Simulation summary

cubic Y$_4$CuIr$_3$ (space group Im$\bar{3}$m, cubic) / PBEsol / density 10.60 g/cm^3 / avg. NN distance r$_{NN}$ 2.937 Å / a 6.783 Å / average bond length from Ir to its 8 closest atoms 2.937 Å / average bond length from Cu to its 8 closest atoms 2.937 Å
monoclinic Li$_3$TaO$_4$ (space group C2/m, monoclinic), ε$_{biax}$ = +2% in the (001) plane, all other strains zero / HSE06+BSE / binding energy of the first direct exciton 1.161 eV / lowest dipole-allowed exciton energy 2.955 eV / n at 589 nm including e–h interaction 2.061
cubic Y$_4$NO$_3$ (space group Pm$\bar{3}$m, cubic) / AM05 / cell volume per atom 13.7 Å3/atom
tetragonal Zr$_2$CuAs$_4$ (space group P$\bar{4}$m2, tetragonal) / PBEsol / DOS within ~0.2 eV of E$_F$ 0.252 states/eV per atom / Voigt–Reuss–Hill shear modulus 56.71 GPa / Young's modulus E in the Hill approximation 147.1 GPa / stiffness matrix element C11 201.7 GPa / stiffness matrix element C12 93.08 GPa / stiffness matrix element C13 93.60 GPa
tetragonal Na$_2$Bi$_2$O$_2$SSe (space group P4mm, tetragonal), uniaxial [001] strain of +0.75% / r²SCAN+D4 / E(ε) − E(0) 0.258 meV atom⁻¹ / uniaxial tensile stress (negative in compression) 0.583 GPa
orthorhombic AgSn$_4$ (space group Ccce, orthorhombic) / HSE06 (remark: doubtful) / DOS within ~0.2 eV of E$_F$ 0.401 states/eV per atom
orthorhombic Pb$_3$SnS$_2$Se$_2$ (space group Cmmm, orthorhombic) / LDA / lowest zone-centre optic mode frequency (negative when imaginary) -63.35 1/cm
trigonal Ge$_2$Sn$_3$S$_7$Se$_3$ (space group P3m1, trigonal) / rVV10 / cell volume per atom 23.3 Å3/atom
cubic ScCu$_4$Cd (space group F$\bar{4}$3m, cubic) / HSE06 / cell volume per atom 14.7 Å3/atom
Y2SiBr2 (space group R-3m) / HSE06+D3(BJ) / cell volume per atom 27.3 Å3/atom
cubic YRhTe (space group F$\bar{4}$3m, cubic), -2.4% biaxial strain parallel to (111) / PBEsol / calculated direct band gap 0.383 eV
tetragonal CoIn$_2$ (space group I4/mcm, tetragonal) / LDA (remark: doubtful) / DOS within ~0.2 eV of E$_F$ 0.725 states/eV per atom
omega-Nb, uniaxial [1$\bar{1}$00] strain of +3% / LDA / calculated bandgap 0.00 eV [observed: unstrained Nb (Im-3m): band gap 0 eV (a metal, no gap)]
trigonal B$_2$Al$_2$P$_3$As (space group P3m1, trigonal) / r²SCAN / low-frequency dielectric constant 10.0
orthorhombic Na$_2$Pd$_3$O$_4$ (space group Immm, orthorhombic), uniaxial [001] strain of +1% / PBEsol / E(ε) − E(0) 0.388 meV atom⁻¹ / uniaxial tensile stress (negative in compression) 1.015 GPa
orthorhombic Ag$_2$CdHfSe$_2$Te$_2$ (space group Fmm2, orthorhombic) / rev-vdW-DF2 / calculated bandgap 0.62 eV
orthorhombic Rb$_4$AuBr$_3$ (space group Cmmm, orthorhombic) / vdW-DF-cx / lowest zone-centre optic mode frequency (negative when imaginary) 22.49 1/cm
Sc2C (space group Fd-3m) / rMS-RPBEl / cell volume per atom 18.1 Å3/atom
tetragonal HfSnGe$_2$O$_8$ (space group I$\bar{4}$, tetragonal) / PBEsol / directionally averaged long-wavelength refractive index 2.219 / signed birefringence (n$_ε$ − n$_ω$) -0.051
rhombohedral KNa$_2$LaI$_6$ (space group R3, rhombohedral) / WC / cell volume per atom 41.9 Å3/atom
trigonal Ba$_2$H$_2$O$_2$ClBr (space group P3m1, trigonal) / HSE06 / calculated direct band gap 5.847 eV
Sb2ScAlO6 (space group R3m) / MACE-MPA-0 (machine-learned potential) / Voigt–Reuss–Hill shear modulus 37.12 GPa / Young's modulus E in the Hill approximation 98.24 GPa / stiffness matrix element C11 197.9 GPa / stiffness matrix element C12 96.27 GPa / stiffness matrix element C13 30.03 GPa / stiffness matrix element C33 152.1 GPa
orthorhombic Ta$_5$Ge (space group Cmmm, orthorhombic) / r²SCAN+SOC / enthalpy of formation -0.12 eV per atom
Ba2Lu2O5 (space group P4/mmm), -1.5% biaxial strain in the (001) plane / LDA / calculated bandgap 1.88 eV
trigonal Zr$_3$PtSe$_8$ (space group P$\bar{3}$m1, trigonal), under an applied pressure of 6 GPa / r²SCAN+rVV10 / DOS within ~0.4 eV of E$_F$ 0.168 states/eV per atom
trigonal CaAu$_2$AgZn$_2$ (space group P$\bar{3}$m1, trigonal) / PBEsol (remark: without LO-TO splitting) / top zone-centre optical mode 199 1/cm
tetragonal ScAl$_2$N$_3$ (space group I$\bar{4}$m2, tetragonal), uniaxial [100] strain of -2.25% / r²SCAN / cell parameter along the c axis 13.89 Å / density 3.372 g/cm^3 / avg. NN distance r$_{NN}$ 1.931 Å / shortest N nearest-neighbour distance 1.900 Å / largest N–ligand distance in the first coordination shell 2.073 Å / mean ε$_{trans}$ 0.567 %
orthorhombic ZrNiGe (space group Pnma, orthorhombic) / r²SCAN / density 7.928 g/cm^3 / avg. NN distance r$_{NN}$ 2.520 Å / a 6.561 Å / b-axis lattice constant 3.879 Å / cell parameter along the c axis 7.327 Å / average Zr-site bond length (11 nearest neighbors) 2.884 Å [observed: a = 6.553, b = 3.883, c = 7.36 Å (quoted from experiment, on the paper's own axes)]
orthorhombic GeO (space group Imm2, orthorhombic), under an applied pressure of 1 GPa / r²SCAN+rVV10 (remark: doubtful) / relative change in volume ΔV/V$_0$ -7.768 %
monoclinic Ge$_4$S$_2$SeTe (space group Cm, monoclinic) / LDA / Voigt–Reuss–Hill shear modulus 24.96 GPa / Young's modulus E in the Hill approximation 64.10 GPa / ν$_{VRH}$ 0.284 / longitudinal sound velocity v$_l$ (polycrystalline) 3.907 km/s / polycrystalline transverse sound velocity 2.146 km/s
tetragonal MgCdZn$_2$S$_4$ (space group P$\bar{4}$2m, tetragonal), ε$_{biax}$ = +2% in the (001) plane, all other strains zero / PBEsol+D3(BJ) / E(ε) − E(0) 7.039 meV atom⁻¹ / average of the two in-plane principal stresses (tension taken as positive) 2.812 GPa
tetragonal YScTi (space group I4mm, tetragonal) / r²SCAN / calculated bandgap 0.00 eV